hafnium tantalum boride (HfTa₂B₇) in P1̄, triclinic | DFT (r2SCAN) | net magnetization: 0.00 μB/atom
Br4 O3 S2 in P1̄, triclinic | r2SCAN+D4 | calculated energy gap: 2.60 eV
KLi2TaS4 in Ama2 | hybrid DFT (HSE06) | calculated lowest direct bandgap: 3.68 eV
SiH4 in P213 | r2SCAN+D3 | ρ_calc: 0.76 g/cc | formation energy ΔE_cp relative to the most competing phases: 12 meV atom⁻¹
scandium tantalum boride (ScTaB₄) in Pmmm, orthorhombic | DFT-PBE | net magnetization: 0.00 μB/atom
As1 I2 Sr2 in C2/m, monoclinic | hybrid DFT (HSE06) | calculated lowest direct bandgap: 1.63 eV
zirconium iron antimonide (Zr₆Fe₁₃Sb) in I4/mcm, tetragonal | DFT (r2SCAN) | cell volume per atom: 16.1 Å^3/atom
NaAuF₄ (sodium tetrafluoroaurate) in P4₂/m, tetragonal | hybrid DFT (HSE06) | calculated energy gap: 4.91 eV
LuPdCuIn in P4/nmm | DFT (r2SCAN) | formation energy from the elements: -0.59 eV atom⁻¹
full-Heusler Ru₂TiGe, temperature: 900, doping: 20 | DFT (r2SCAN) | N_v*K* for electrons (n = 10²⁰ cm⁻³, T = 900 K): 3.9 | peak σS² along the most favorable axis relative to σS² along the least favorable axis at equal n-type doping (900 K): 1.0 | p-type Fermi surface complexity factor N_v*K* at 10²⁰ cm⁻³ and 900 K: 2.4 | ratio of the maximum p-type power factor along the best axis to the worst-axis power factor at the same carrier concentration and 900 K: 1.0
Cl2 I1 Rb2 in Cmmm, orthorhombic | DFT-PBE | ρ_calc: 2.40 g/cc | formation energy ΔE_cp relative to the most competing phases: 22 meV atom⁻¹ | E_coh: 2.71 eV atom⁻¹
Cd1 Ir3 S5 Sb3 in R3, rhombohedral | r2SCAN+rVV10 | cell volume per atom: 19.1 Å^3/atom
thallium thorium chloride (Tl₂ThCl₆) in Fd3̄m, cubic | DFT-PBE | formation energy from the elements: -1.70 eV atom⁻¹
KCo3O6 in C2/m | DFT (r2SCAN) | largest local moment: 0.90 μ_B | magnetization: 0.00 T | ferromagnetic stabilization energy relative to the lowest competing magnetic order: -23 meV per magnetic atom
NaFeF3 in Cmcm | r2SCAN+rVV10 | largest local moment: 3.43 μ_B | magnetization: 0.00 T | ferromagnetic stabilization energy relative to the lowest competing magnetic order: -16 meV per magnetic atom; vs experiment: NaFeF3 (Pnma): ordered moment = 4.246 μB (for Fe, 2 K, neutron powder diffraction)
Br2 Cu3 O4 Sr2 in I4/mmm, tetragonal | DFT-PBE | cell volume per atom: 19.1 Å^3/atom; vs experiment: volume = 18.22 Å³/atom (diffraction)
Rb2Ba4S5 in P-3m1 | hybrid DFT (HSE06) | calculated energy gap: 3.36 eV
YMn2O4 in I41/a | DFT (r2SCAN) | formation energy from the elements: -2.68 eV atom⁻¹
K2B12H12 in Ama2, no spin | DFT (r2SCAN) | ρ_calc: 1.31 g/cc | E_coh: 4.40 eV atom⁻¹
cesium mercury manganese chloride (Cs₂HgMnCl₆) in P4/mmm, tetragonal | DFT (r2SCAN) | cell volume per atom: 28.3 Å^3/atom
cobalt aluminum silicide (CoAl₂Si) in P4₂/mnm, tetragonal | DFT-PBE | net magnetization: 0.00 μB/atom
BaCdTl in P63/mmc | DFT (r2SCAN) | G: 19 GPa | Young modulus: 46 GPa
Cr₂F₅ (chromium(II,III) fluoride) in C2/m, monoclinic | DFT-PBE | ρ_calc: 3.22 g/cc | formation energy ΔE_cp relative to the most competing phases: 60 meV atom⁻¹ | E_coh: 4.47 eV atom⁻¹
titanium nickel zinc silicide (Ti₃Ni₃ZnSi₂) in P6̄2m, hexagonal | DFT (r2SCAN) | cell volume per atom: 13.2 Å^3/atom
K2MnBr6 in Fm-3m | r2SCAN+rVV10 | net magnetization: 0.00 μB/atom
Ge2 N3 Na1 in Cmc2₁, orthorhombic | DFT (r2SCAN) | calculated lowest direct bandgap: 2.77 eV
Tb2TeO6 in P312 | DFT (r2SCAN) | cell volume per atom: 13.9 Å^3/atom
I₂O₅ (iodine pentoxide) in Pc, monoclinic | r2SCAN+D4 | lowest zone-center optical phonon frequency: 44 cm⁻¹ | maximum phonon frequency ω_max at the Gamma point (no NAC): 856 cm⁻¹; vs experiment: I2O5 (P21/c): highest zone-centre phonon = 834 cm⁻¹ (Raman spectroscopy)
γ-dicalcium silicate | hybrid DFT (HSE06) | formation energy from the elements: -3.17 eV atom⁻¹; vs experiment: formation enthalpy = -2316.5 kJ/mol, or -3.4298 eV/atom (Ca-olivine, 298.15 K)
lithium iridium silicide (LiIrSi) in Fdd2, orthorhombic | DFT (r2SCAN) | cell volume per atom: 12.0 Å^3/atom
lithium nickel manganese oxide (Li₃Ni₄MnO₈) in P1̄, triclinic | DFT (r2SCAN) (remark: the magnetic order is undecided) | largest local moment: 2.54 μ_B | magnetization: 0.00 T | ferromagnetic stabilization energy relative to the lowest competing magnetic order: -82 meV per magnetic atom
titanium tungsten boride (TiWB₄) in Immm, orthorhombic | DFT-PBE | formation energy from the elements: -0.64 eV atom⁻¹